Simulation summary

compound  symmetry  case  experiment  theory  remark  result
barium calcium tungstate  I4/m  -  -  PBE  -  electron band mass 0.84 m₀
Co3Pd  Imm2  -2% uniaxial strain along [100]  -  r2SCAN  -  electronic DOS in a window of about ±0.2 eV centered on the Fermi energy 0.791 states/eV per atom; mean carrier speed at the Fermi energy 3.691 10⁵ m/s; spin polarization ratio near the Fermi energy -69.58 %; maximum site-projected spin moment 1.928 Bohr magnetons
RuCoAl  Cmcm  -  -  PBEsol  -  electronic DOS in a window of about ±0.2 eV centered on the Fermi energy 0.942 states/eV per atom; spin polarization ratio near the Fermi energy -15.97 %; maximum site-projected spin moment 1.494 Bohr magnetons
cadmium chloride  -  2D slab, uniaxial ΔL/L0 = +1% along the in-plane direction orthogonal to a shortest lattice vector  -  HSE06  -  theoretical band gap 5.3 eV
tantalum pentoxide  I4/mmm  -  -  LDA  -  ΔE (vs. Cmmm phase) 190.5 meV atom⁻¹
BAlAsSb  R3m  -  -  PBEsol  -  theoretical direct band gap 1.149 eV
NiAs-type barium oxide  -  (0001)-plane biaxial strain: +0.5%  unstrained BaO (NaCl type, Fm-3m): smallest direct gap = 3.98 eV (single crystal, 2 K, direct gap at X point)  r2SCAN  -  theoretical direct band gap 2.919 eV
lead metastannate  P4mm  constrained to the PbTiO3 lattice  unstrained PbSnO3 (Fd-3m): band gap = 2.8 eV (powder, UV-vis diffuse reflectance)  HSE06  -  theoretical direct band gap 3.996 eV
WMoCuAl5  P4/mmm  (110)-plane biaxial strain: +3%  -  PBE  -  strain perpendicular to the (110) plane -0.756 %
MgCdWGeO6  R3  -  -  PET-OMat-S (machine-learned potential)  -  bulk modulus B0 103 GPa
Ca3AsSb  Pmm2  (001)-plane biaxial strain: +2%  -  LDA  -  electron band mass 0.27 m₀
Ba2TiSnO6  P4/mmm  P = 16 GPa  -  PBE+U  -  electron band mass 0.40 m₀
L10 iron palladium  -  -  ordered moment = 3.01 μB (for Fe, extrapolated from room temperature to 0 K, by neutron diffraction)  LAK  -  electronic DOS in a window of about ±0.2 eV centered on the Fermi energy 0.602 states/eV per atom; mean carrier speed at the Fermi energy 5.280 10⁵ m/s; spin polarization ratio near the Fermi energy -61.53 %; maximum site-projected spin moment 3.335 Bohr magnetons
ordered Zn0.25Hg0.75Se  P-43m  -  -  Stillinger-Weber (force field)  -  average volume per atom 27 Å³ per atom
LaScBi2O6  R3  -  -  PBE  doubtful  direction-averaged hole mass mh (harmonic mean) 2.321 m₀
NaCrMoS4  P2/m  -  -  PET-OMat-S (machine-learned potential)  -  average volume per atom 20 Å³ per atom
Ti8Al2C3N3  P3m1  -  -  PET-OMat-S (machine-learned potential)  -  average volume per atom 12 Å³ per atom
Pt3Cd3In2  Pmm2  -1.5% [010] uniaxial strain, lateral dimensions fixed  -  PBE  -  mean nearest-neighbor separation 2.851 Å; shortest Cd–X distance (X in the first shell) 2.872 Å; longest Cd–neighbour distance in the first coordination sphere 3.166 Å
titanium dioxide  P3_121  +1% [0001] uniaxial strain, lateral dimensions fixed  unstrained TiO2 (anatase, I41/amd): electron mass = 1 m_e (single crystal)  LDA  doubtful  electron band mass 1.15 m₀
HfTi5N6  C2/m  uniaxial strain ε = -1.6% along [100]  -  PBEsol  -  electronic DOS in a window of about ±0.4 eV centered on the Fermi energy 0.392 states/eV per atom; total energy per atom referenced to zero strain 3.753 meV atom⁻¹; σ_uniaxial (tensile > 0) -7.695 GPa
CoCuAg2  P4/mmm  -  -  r2SCAN  -  net magnetization 0.5 μB per atom
Br2Cl3F3  Cm  -  -  PBE+D3(BJ)  -  lowest Γ-point phonon frequency excluding acoustic modes (imaginary reported as negative) 14.93 cm^-1
Ni4GeSi3  P21  -  -  r2SCAN  -  electronic DOS in a window of about ±0.4 eV centered on the Fermi energy 0.353 states/eV per atom
ZrRuSi  P-62m  (0001)-plane biaxial strain: -3%, cell clamped out of plane  -  PBE  -  mean nearest-neighbor separation 2.540 Å; shortest Ru–X distance (X in the first shell) 2.444 Å; longest Ru–neighbour distance in the first coordination sphere 3.009 Å
HfSn3S8  C2/m  (100)-plane biaxial strain: +1.5%  -  r2SCAN+D3(BJ)  -  electron band mass 0.49 m₀
Pt2Ni2Ga3Al3  Pm  -  -  LDA (VWN)  -  electronic DOS in a window of about ±0.2 eV centered on the Fermi energy 0.226 states/eV per atom
Hf2TiS6  C2/m  (001)-plane biaxial strain: +1%  -  LDA  -  total energy per atom referenced to zero strain 2.235 meV atom⁻¹; direction-averaged in-plane stress σip (positive for tension) 1.805 GPa
ordered Ge0.5Si2.5N4  R-3m  (0001)-plane biaxial strain: -1%  -  GFN1-xTB (tight binding)  -  total energy per atom referenced to zero strain 3.136 meV atom⁻¹; direction-averaged in-plane stress σip (positive for tension) -5.588 GPa
iron selenide  Cmme  -  -  r2SCAN  -  theoretical band gap 0.0 eV
PbTi2ZrO6  R32  -  -  PBE  -  average volume per atom 12 Å³ per atom
MgLa2CrO6  R-3  -  -  PBE  -  electronic DOS in a window of about ±0.2 eV centered on the Fermi energy 0.541 states/eV per atom; spin polarization ratio near the Fermi energy 100 %
Y2Sc2AlInN6  P2/m  (001)-plane biaxial strain: -4.5%, cell clamped out of plane  -  PET-OMAD-S+D3(BJ) (machine-learned potential)  -  total energy per atom referenced to zero strain 80.32 meV atom⁻¹; direction-averaged in-plane stress σip (positive for tension) -26.61 GPa